{"formula": "S2O3Cl4", "sg": "P-1", "xc": "r²SCAN+D4", "V/N [Å³ per atom]": 21.2}
{"formula": "Ba₂IrO₆Zn", "sg": "Fm3̄m, #225", "xc": "r2SCAN meta-GGA", "V/N [Å³ per atom]": 13.2}
{"formula": "lithium osmate (LiOsO₃)", "sg": "P321, #150", "xc": "r2SCAN meta-GGA", "heat of formation [eV per atom]": -1.47}
{"formula": "AgCl₈Na₆", "sg": "Fm3̄m, #225", "xc": "r2SCAN meta-GGA", "heat of formation [eV per atom]": -1.77}
{"formula": "BiLaO₆Ra₂", "sg": "I4/m, #87", "xc": "HSE06 hybrid DFT", "computed E_gap [eV]": 3.56}
{"formula": "AgAl₃Gd", "sg": "I4mm, #107", "xc": "r2SCAN meta-GGA", "V/N [Å³ per atom]": 19.8}
{"formula": "Bi₂CsLiMg₂", "sg": "P4/nmm, #129", "xc": "HSE06 with spin-orbit coupling", "E_g^dir − E_g (HSE06+SOC) [eV]": 0.05}
{"formula": "HfK₂S₃", "sg": "Fddd, #70", "xc": "G0W0 with the Bethe-Salpeter equation (from r²SCAN)", "remark": "estimated for the indirect exciton, with the direct one at 3.31 eV", "computed G0W0+BSE optical gap [eV]": 3.12}
{"formula": "Rb2Ni3Se4", "sg": "Fddd", "case": "start: r²SCAN", "xc": "GW (G0W0 from r²SCAN)", "computed E_gap [eV]": 1.28}
{"formula": "perovskite O₃RbU", "xc": "HSE06 hybrid DFT", "computed smallest direct gap [eV]": 3.76}
{"formula": "F₃TlZn", "sg": "Pm3̄m, #221", "xc": "HSE06 hybrid DFT", "computed smallest direct gap [eV]": 5.22}
{"formula": "CsFeTe₂", "sg": "I4̄m2, #119", "xc": "r²SCAN+rVV10", "maximum atomic magnetic moment μ_max [μB]": 3.43, "μ_0M [T]": 0.00}
{"formula": "BaN₂Sn", "sg": "R3̄m, #166", "xc": "r2SCAN meta-GGA", "V/N [Å³ per atom]": 15.9}
{"formula": "cadmium arsenate (Cd₃(AsO₄)₂)", "sg": "C2/m, #12", "xc": "r2SCAN meta-GGA", "V/N [Å³ per atom]": 14.1, "observed": "Cd3(AsO4)2 (P21/c): volume = 13.91 Å³/atom (diffraction)"}
{"formula": "Cu₂O₂Sr", "sg": "I4₁/amd, #141", "xc": "GGA-PBE", "V/N [Å³ per atom]": 15.1}
{"formula": "double perovskite Ba₂O₆SbSc", "xc": "r2SCAN meta-GGA", "V/N [Å³ per atom]": 13.9}